{"formula": "Pb3S4SeSn2", "sg": "R3m, No. 160", "case": "(0001)-plane biaxial strain: +1.6%, cell clamped out of plane", "xc": "HSE06", "calculated smallest direct gap [eV]": 0.537}
{"formula": "LuNa2GaS4", "sg": "I-4", "case": "on the lattice of LuAg2GaS4", "xc": "HSE06", "calculated smallest direct gap [eV]": 4.151}
{"formula": "Ba2LuO6P", "sg": "Fm-3m, No. 225", "xc": "PBEsol+D3(BJ)", "calculated smallest direct gap [eV]": 4.662}
{"formula": "2H-SnS2", "sg": "P-3m1", "case": "-2% uniaxial strain along [1-100]", "experimental value": "unstrained SnS2 (P-3m1): smallest direct gap 2.88 eV (optical measurement)", "xc": "rev-vdW-DF2", "calculated smallest direct gap [eV]": 1.713}
{"formula": "Ge2S3", "sg": "R-3, No. 148", "xc": "r2SCAN+rVV10", "calculated smallest direct gap [eV]": 0.638}
{"formula": "SiSe2", "sg": "I4/mcm", "xc": "DSH", "calculated smallest direct gap [eV]": 3.208}
{"formula": "Ca2HgTe4Zn", "sg": "R3m, No. 160", "xc": "vdW-DF2", "calculated smallest direct gap [eV]": 0.208}
{"formula": "InAl3P2As2", "sg": "R3m", "case": "+1% biaxial strain in the (0001) plane", "xc": "r2SCAN0", "calculated smallest direct gap [eV]": 3.436, "E_strained − E_unstrained [meV per atom]": 2.525, "average in-plane stress (σxx + σyy)/2 (tensile > 0) [GPa]": 1.760}
{"formula": "platinous sulfide (PtS)", "sg": "P4_2/mmc, No. 131", "case": "-0.8% (110) biaxial strain", "experimental value": "PtS (tetragonal, B17, P42/mmc): band gap 0.64 eV (polycrystal, thermal gap, p-type)", "xc": "M08-HX", "calculated smallest direct gap [eV]": 4.704}
{"formula": "AlB2PAs2", "sg": "Imm2", "case": "+1.2% uniaxial strain along [010]", "xc": "HSEsol", "calculated smallest direct gap [eV]": 1.924}
{"formula": "CaLu2O4", "sg": "Fd-3m, No. 227", "xc": "r2SCAN", "calculated smallest direct gap [eV]": 4.253}
{"formula": "Cd2Ge2AsP3", "sg": "C2", "case": "+1% uniaxial strain along [100]", "xc": "DD-r2SCANH", "calculated smallest direct gap [eV]": 1.325}